Simulation summary

perovskite-type LuRh3B; DFT (r2SCAN); volume 14.3 Å³/atom [lab value: volume = 13.99 Å³/atom (diffraction)]
Ba3AlPO7 in P63mc; DFT-PBEsol; electron effective mass 0.51 m_e
Hg5SSe4 in I-4m2; Stillinger-Weber (force field); lowest optical phonon at the zone centre (negative if imaginary) 35.99 cm⁻¹
PtPdSi in F-43m, +3% biaxial strain in the (001) plane; DFT-PBE (remark: doubtful); energy relative to the unstrained cell 16.21 meV/atom
AgCu3OS in R3m; DFT (r2SCAN); electron effective mass 0.67 m_e
BaHg2Si2Se7 in Pc, +3% biaxial strain in the (001) plane, other dimensions held; DFT-PBEsol (remark: doubtful); hole mass (harmonic mean over directions) 1.108 m_e
BaPbO2 in Pma2; revPBE+D3(BJ); volume 20.6 Å³/atom
Hf6TaB7 in C2/m; DFT-PBE; mean distance from the B site to its 6 nearest neighbours 2.399 Å
Co2CuAl2 in R-3m, -1.2% biaxial strain in the (0001) plane; EAM (force field); volume 13.1 Å³/atom
InAlO3 in R32; DFT (r2SCAN); volume 10.5 Å³/atom
GaNbCS in R3m; PET-OMat-S (machine-learned potential) (remark: without LO-TO splitting); highest zone-center phonon 464 cm-1
Ge5Si9 in Imm2, +2.25% shear strain between [100] and [001]; PET-OMat-S (machine-learned potential); energy relative to the unstrained cell 2.317 meV/atom; shear stress 1.507 GPa
Li3Al2NiO6 in C2/m; DFT-PBEsol; volume 8.1 Å³/atom
HfTaN2 in P-6m2, on the lattice of HfWN2; DFT-PBE (remark: without LO-TO splitting); highest zone-center phonon 581 cm-1
GaAlN2 in P3m1, +2.4% biaxial strain in the (0001) plane, other dimensions held; PET-OMat-S (machine-learned potential); energy relative to the unstrained cell 17.59 meV/atom; mean in-plane stress, positive in tension 9.995 GPa
ThBi in Pm-3m, on the lattice of ThSb; DFT (r2SCAN); calculated band gap 0.00 eV
GaB4As5 in R3m; rSCAN; density of states within about 0.2 eV of the Fermi level 0.042 states/eV per atom
K2FeNb5O15 in Cmmm; DFT (r2SCAN); magnetic moment 0.22 μB/atom
LiPSe2 in P4/mmm; DFT-PBE; volume 18.3 Å³/atom
Al2PSb in R3m, -1% biaxial strain in the (0001) plane; MACE-MPA-0 (machine-learned potential); volume 24.4 Å³/atom
hafnium titanate in P-421m; AM05; calculated smallest direct gap 2.549 eV
HfZrS3Se in P3m1; GLLB-SC; calculated smallest direct gap 2.076 eV
Cu2InGaO4 in P-3m1, +1.2% uniaxial strain along [1-100]; DFT-PBEsol; mean transverse strain -0.315 %
Bi2Sb2S3Te3 in Cm; PBE+D3(BJ); hole mass (harmonic mean over directions) 0.168 m_e